- K₃CdAsSe (No. 26): r2SCAN formation enthalpy -0.86 eV per atom
- LaBi2O4Cl (P4/mmm): r2SCAN+rVV10 formation enthalpy -2.24 eV per atom
- CaPbHgO₄ (No. 10): r2SCAN formation enthalpy -1.48 eV per atom
- CaCu2As2 (I4/mmm): r2SCAN formation enthalpy -0.56 eV per atom
- Th2PPo (R-3m): PBEsol formation enthalpy -1.20 eV per atom
- NaCl-type holmium bismuthide: r2SCAN formation enthalpy -1.08 eV per atom; vs lab value: formation enthalpy = -224 kJ/mol (powder, 298 K, high-temperature direct synthesis calorimetry)
- Tl2BiGaTe4 (I-42m): r2SCAN+rVV10 formation enthalpy -0.33 eV per atom
- Pd₂Te (No. 63): vdW-DF-cx formation enthalpy -0.21 eV per atom
- Rb2K2I (P-3m1): r2SCAN+rVV10 formation enthalpy -0.66 eV per atom
- PtGe₂ (platinum digermanide) (No. 225): PBEsol formation enthalpy -0.35 eV per atom
- half-Heusler TiNiSb: r2SCAN formation enthalpy -0.56 eV per atom
- LiSi₆S (No. 166): r2SCAN formation enthalpy -0.34 eV per atom
- Nb₃SbS₆ (No. 189): r2SCAN formation enthalpy -1.01 eV per atom
- Na3Bi4Sb (P4/mmm): r2SCAN+rVV10 formation enthalpy -0.23 eV per atom
- rhombohedral perovskite lanthanum chromium oxide: r2SCAN+U+rVV10 formation enthalpy -3.22 eV per atom; vs lab value: LaCrO3 (Pnma): formation enthalpy = -1536 kJ/mol, or -3.184 eV/atom (298.15 K, from solid-state cell emf measured at 875-1175 K)
- Y2ZrH8 (R-3m): r2SCAN formation enthalpy -0.66 eV per atom